PET-OMAD-S (machine-learned potential) run on ZnSbAs (P3m1), -4.5% biaxial strain in the (0001) plane, other dimensions held finished: energy relative to the unstrained cell = 43.38 meV/atom, mean in-plane stress, positive in tension = -8.243 GPa
rSCAN run on Ru2NiAl (P4/mmm) finished: calculated band gap = 0.00 eV
MS2 run on CoPt2Ni3 (Pmmm), at 4 GPa finished: density of states within about 0.2 eV of the Fermi level = 0.783 states/eV per atom, spin polarisation near the Fermi level = -46.46 %, largest spin moment on one atom = 1.881 μB
PBEsol run on HfSr₂SbO₆ (P2₁/c, monoclinic) finished: density of states within about 0.4 eV of the Fermi level = 0.199 states/eV per atom
r2SCAN+D3(BJ) run on Sn4SSe6Te (P3m1), +3% uniaxial strain along [11-20] finished: volume = 26.9 Å³ per atom
WC run on LiSbF₆ (Fm3̄m, cubic) finished: electron effective mass = 1.06 electron masses
PBEsol run on B19 TiPt (Pmma) finished: volume = 15.1 Å³ per atom; vs measured: TiPt (Pm-3m): volume 16.26 Å³/atom (diffraction)
HSE06 run on UCaBa₂O₆ (Fm3̄m, cubic) finished: volume = 16.4 Å³ per atom
PET-OMat-S (machine-learned potential) run on GaAgS₂ (P3m1, trigonal) finished: elastic constant C11 = 14.38 GPa, elastic constant C12 = 136.2 GPa, elastic constant C13 = 45.89 GPa, elastic constant C33 = 158.8 GPa, elastic constant C44 = 1.95 GPa
N12 run on InScN2 (P-3m1), P-3m1 order with 50% unlike pairs finished: volume = 13.8 Å³ per atom
TM run on As₂S₅ (C2/m, monoclinic) finished: hole mass (harmonic mean over directions) = 0.800 m_e
PBEsol+D3(BJ) run on β-cristobalite SiO₂ (I4̄2d, tetragonal) finished: shear modulus (Hill average) = 28.30 GPa, Young's modulus (Hill average) = 61.02 GPa, elastic constant C11 = 79.02 GPa, elastic constant C12 = -35.08 GPa, elastic constant C13 = 16.87 GPa; vs measured: SiO2 (amorphous): Young's modulus 70 GPa (293 K); SiO2 (amorphous, fused silica): shear modulus 31.2 GPa (listed as c44 of the isotropic solid)